Simulation summary

[r2SCAN+U] Mn5(AsF6)2F18 (space group No. 2): cell volume per atom = 12.1 Å3/atom
[an optimally tuned hybrid with spin-orbit coupling] Hg3Te2I2 (space group No. 155): calculated bandgap = 2.60 eV [measured: Hg3Te2I2 (C2/c): band gap = 1.93 eV (direct)]
[DFT (r2SCAN)] Bi3O3(OH)F2 (space group No. 1): r2SCAN electronic dielectric constant = 4.23
[optB86b-vdW] Ba2PbBi3Sb2 (space group No. 65): volumetric mass density = 8.68 g/cm^3, energy relative to competing phases = 51 meV/atom, DOS(EF) = 0.68 per eV per atom
[RPBE] ScNi2Al3 (space group No. 191), compare: mixture: RPBE equilibrium volume = 15.49 Å3/atom, E_form (GGA-RPBE) = -0.611 eV/atom
[DFT-PBE] Rb2Mn5S6 (space group No. 22): largest atomic magnetic moment = 3.68 μB, saturation magnetization = 0.18 T
[r2SCAN+D4] P3H5F10 (space group No. 1): cell volume per atom = 12.5 Å3/atom
[hybrid DFT (HSE06)] Cs2TlAsCl6 (space group No. 225): calculated min. direct gap = 1.82 eV
[HSEsol] BaSe (space group No. 221): calculated bandgap = 1.92 eV [measured: BaSe (Fm-3m): band gap = 3.58 eV]
[hybrid DFT (HSE06)] Ba3GeWO8 (space group No. 160): calculated bandgap = 4.97 eV
[DFT-PBE] CaNi2Rh3 (space group No. 191): enthalpy of formation = -0.13 eV/atom
[DFT (r2SCAN)] Pd4BiSb12 (space group No. 1): cell volume per atom = 25.5 Å3/atom